When Y3Pd4 [#148] (ε_[0001] = +3%, uniaxial) is calculated with PET-MAD-S 1.6 (machine-learned potential), the average volume per atom is 20.9 A^3/atom.
We ran SevenNet-0 (machine-learned potential) on MnFe2Co2Ni7 [#38] and found that its bulk modulus is 150 GPa.
When ordered Si0.5Ge0.5C [#187] is calculated with rev-vdW-DF2, the cell length a is 3.168 Å, the lattice constant c is 6.932 Å, the crystallographic density D_x is 3.438 g cm⁻³, the average distance from each atom to its closest neighbor is 1.829 Å, the minimum distance from C to its nearest neighbors is 1.829 Å and the longest C–X distance (X = first-shell neighbor) is 1.829 Å.
When TaNBr [#164] is calculated with DFT-PBE, the electronic DOS in a window of about ±0.4 eV centered on the Fermi energy is 0.519 states/eV per atom.
We ran DFT-PBEsol on YPtAl [#189] (remark: doubtful) and found that its electronic DOS in a window of about ±0.2 eV centered on the Fermi energy is 0.727 states/eV per atom.
We ran DFT-PBEsol on rhombohedral Sb [R-3m] (remark: doubtful) and found that its electronic DOS in a window of about ±0.2 eV centered on the Fermi energy is 0.066 states/eV per atom.
We ran MACE-MPA-0 (machine-learned potential) on WCo2Cu [#156] and found that its Hill-averaged shear modulus G_H is 62.34 GPa, its E_VRH is 167.9 GPa, its C11 is 310.4 GPa, its C12 is 208.6 GPa, its C13 is 93.51 GPa and its C33 is 270.0 GPa.
When Lu2ScAlO6 [#87] is calculated with PBE+rVV10L, the theoretical smallest valence-to-conduction band gap at the same k-point is 3.624 eV.
When TaVO5 [#107] is calculated with PW91, the average volume per atom is 17.3 A^3/atom. In experiments on TaVO5 (Pnma), the volume is 16.19 Å³/atom (diffraction).
When PbSiO3 [#221] (+1.6% biaxial strain parallel to (111)) is calculated with PBE+SOC, the electron effective mass is 0.26 mₑ.
When SnSiTe [#129] is calculated with rVV10, the formation energy per atom is 0.22 eV/atom.
When MgCoO2 [#31] (+2% biaxial strain parallel to (010)) is calculated with AM05, the maximum local spin moment is 2.491 μ_B.